First-principles data

compound & space group & case & theory & volume [Å³ per atom] & lab value \\
\hline
cubic ScN & - & -2.4% uniaxial strain along [110] & AM05 & 11.0 & unstrained ScN (Fm-3m): volume = 11.46 Å³/atom (diffraction) \\
ordered Mg$_{0.5}$Zn$_{0.5}$Si$_{0.5}$Ge$_{0.5}$O$_{3}$ & R3 & -0.5% uniaxial strain along [0001] & rigid-ion Morse (force field) & 9.4 & - \\
N2 Si1 Zn1 & P$\bar{6}$m2 & at 6 GPa & rev-vdW-DF2 & 11.1 & - \\
RbScTi2O6 & I-42m & - & r2SCAN meta-GGA & 11.4 & - \\
3R-WS$_{2}$ & - & -1% uniaxial strain along [0001] & PBE+D3(BJ) & 17.2 & unstrained WS2 (R3m): volume = 17.74 Å³/atom (diffraction) \\
Zr3NbTi4Si8 & Pmm2 & - & DFT (PBE) & 16.1 & - \\
Ni3CdN & Pm-3m & - & r2SCAN meta-GGA & 11.2 & volume = 11.40 Å³/atom (diffraction) \\
thallium sodium iodide (TlNaI$_{2}$) & P4/mmm & - & RPBE & 39.7 & - \\